orthorhombic niobium zirconium oxide (Nb₃ZrO₈) [Cmmm, orthorhombic]; r²SCAN; atomic volume: 10.4 Å³/atom
rhombohedral Sn₃S₂Se₄ [R3, rhombohedral], under 1.5 GPa; PBE+D3(BJ) (remark: doubtful); low-frequency dielectric constant: 21.2
trigonal cesium rubidium zirconium fluoride (CsRbZrF₆) [P3̄m1, trigonal], uniaxial [11̄00] strain of -0.75%; r²SCAN; atomic volume: 18.4 Å³/atom
Zn2PI [P3m1]; HSE06@PBE; calculated minimum vertical band gap: 1.731 eV
CsCl-type rubidium bromide [Pm3̄m, cubic]; PBEsol; average high-frequency dielectric constant: 2.999; zero-frequency electronic refractive index (directional average): 1.732; optical anisotropy Δn (ne − no): 0.000; vs expt.: RbBr (cubic, Fm-3m): refractive index = 1.5539; RbBr (rock-salt, Fm-3m): electronic permittivity = 2.33 (square of optical refractive index)
trigonal indium gallium aluminum antimonide (In₂Ga₃AlSb₆) [P3m1, trigonal]; SevenNet-l3i5 (machine-learned potential); bulk modulus B: 32 GPa
hexagonal boron nitride (BN) [P6̄m2, hexagonal]; HSE06 (remark: doubtful: it includes the strain energy of another functional's geometry); energy relative to the P63/mmc phase: -1.54 meV per atom
orthorhombic zirconium titanium vanadium silicide (ZrTi₂VSi₄) [Pmmm, orthorhombic]; r2SCAN+D3(BJ)-ATM; calculated band gap Eg: 0.00 eV
monoclinic Ag-Pt-Au compound AgPt₃Au₂ [C2, monoclinic], +1.6% (001) biaxial strain, out-of-plane dimension fixed; EAM (force field); energy relative to the unstrained structure: 10.95 meV per atom; half-trace of the in-plane stress tensor (compression negative): 6.552 GPa
Li2ZrN2 [P-3m1]; GW (G0W0@PBE); calculated minimum vertical band gap: 3.200 eV
trigonal Cd₃Zn₃Se₂Te₄ [P3m1, trigonal]; PBE+D3(BJ); calculated minimum vertical band gap: 0.205 eV
orthorhombic zirconium niobium oxide (Zr₃NbO₈) [Pmm2, orthorhombic]; PBEsol; density: 6.274 g/cc; average nearest-neighbour interatomic distance: 2.058 Å; cell parameter a: 3.576 Å; lattice constant b: 7.143 Å; unit-cell parameter c: 5.125 Å; avg. NN distance at the Nb site (4 neighbors): 2.032 Å
Cu4O3 [I41/amd], -4.5% biaxial strain in the (001) plane, other dimensions held; PBE; density of electronic states g(E) within roughly 0.4 eV on either side of the Fermi level: 0.414 states/eV per atom; spin polarisation of the electronic states near the Fermi level: 6.70 %; maximum spin magnetic moment on a single atom: 0.285 μ_B; energy relative to the unstrained structure: 40.87 meV per atom; half-trace of the in-plane stress tensor (compression negative): -12.49 GPa; vs expt.: Cu4O3 (I41/amd): ordered moment = 0.46 μB (for Cu, on Cu²⁺, the only magnetic site, by neutron diffraction, on a natural single crystal)
rock-salt lead selenide [Fm3̄m, cubic], uniaxial [111] strain of -1%; GFN1-xTB (tight binding); atomic volume: 25.9 Å³/atom; vs expt.: unstrained PbSe (Fm-3m): volume = 28.71 Å³/atom (diffraction)
rhombohedral alumina (Al₂O₃) [R3̄, rhombohedral], (0001) plane strained biaxially by -3%; rigid-ion Morse (force field); energy relative to the unstrained structure: 32.71 meV per atom; half-trace of the in-plane stress tensor (compression negative): -21.22 GPa
tetragonal silicon disulfide, (001) plane strained biaxially by +1.5%; PBE+D3(BJ); calculated band gap Eg: 2.84 eV